First-principles data

[r2SCAN] hollandite-type KAlTi3O8 [Cm, monoclinic]: shear modulus = 56 GPa, Young's modulus = 149 GPa
[r²SCAN+rVV10] RbHfSe2 [P-3m1]: spin polarisation of the current, negative for the minority spin = 0.00 %, root-mean-square Fermi velocity = 5.18 10⁵ m/s, lowest plasma frequency of any direction = 1.64 eV, resistivity times mean free path = 21.5 10⁻¹⁶ Ω m², resistivity times mean free path, along the best axis = 15.9 10⁻¹⁶ Ω m², resistivity times mean free path, along the worst axis = 75.4 10⁻¹⁶ Ω m²
[r2SCAN] Rh4SnSb [Cmcm, orthorhombic]: formation energy = -0.34 eV per atom
[r²SCAN+rVV10] cadmium silicon diphosphide chalcopyrite: magnetic moment = 0.00 μB per atom
[r2SCAN] behoite (beryllium dihydroxide): calculated band gap = 6.22 eV
[HSE06] Bi3InTe6 [Cm]: calculated band gap = 0.70 eV
[r2SCAN] α-Sr2CrO4: density = 5.38 g/cm³, energy above competing phases = -8 meV/atom, cohesive energy = 5.44 eV/atom, states at Fermi level = 0.22 per eV per atom
[r²SCAN, of the electrons alone, at long wavelengths] LBGO stillwellite [P31, trigonal]: birefringence = 0.031, refractive index = 1.858; vs experiment: LaGeBO5 (phase not stated): refractive index = 1.8012 (single crystal, at 1152.4 nm, in the basal plane, 296 K, undoped)
[r²SCANh] NaCuSe2 [Pnnm, orthorhombic]: volume = 22.6 Å³ per atom
[r2SCAN] cubic germanium monotelluride: bulk modulus = 52 GPa; vs experiment: GeTe (R3m): bulk modulus = 36.7 GPa (resonant ultrasound spectroscopy at room temperature)
[r²SCAN+U] InMoO3 [P-1]: volume = 13.4 Å³ per atom
[HSE06] In2GeTe [I-42d, tetragonal]: calculated least direct gap = 0.40 eV
[the Bethe-Salpeter equation for an X-ray absorption spectrum (on r²SCAN's bands)] Cu2CdGeSe2S2 [C2, monoclinic]: cross-section at the first peak of the S K edge by the Bethe-Salpeter equation = 0.19 Mb
[HSEsol] SbO(AsO4) [P212121]: volume = 14.0 Å³ per atom; vs experiment: volume = 14.04 Å³/atom (diffraction)
[HSE06] Na6CdI8 [Fm-3m]: calculated band gap = 3.60 eV
[r²SCAN+rVV10] ordered Mg0.75Hg0.25O [Pmn21, orthorhombic]: formation energy = -2.24 eV per atom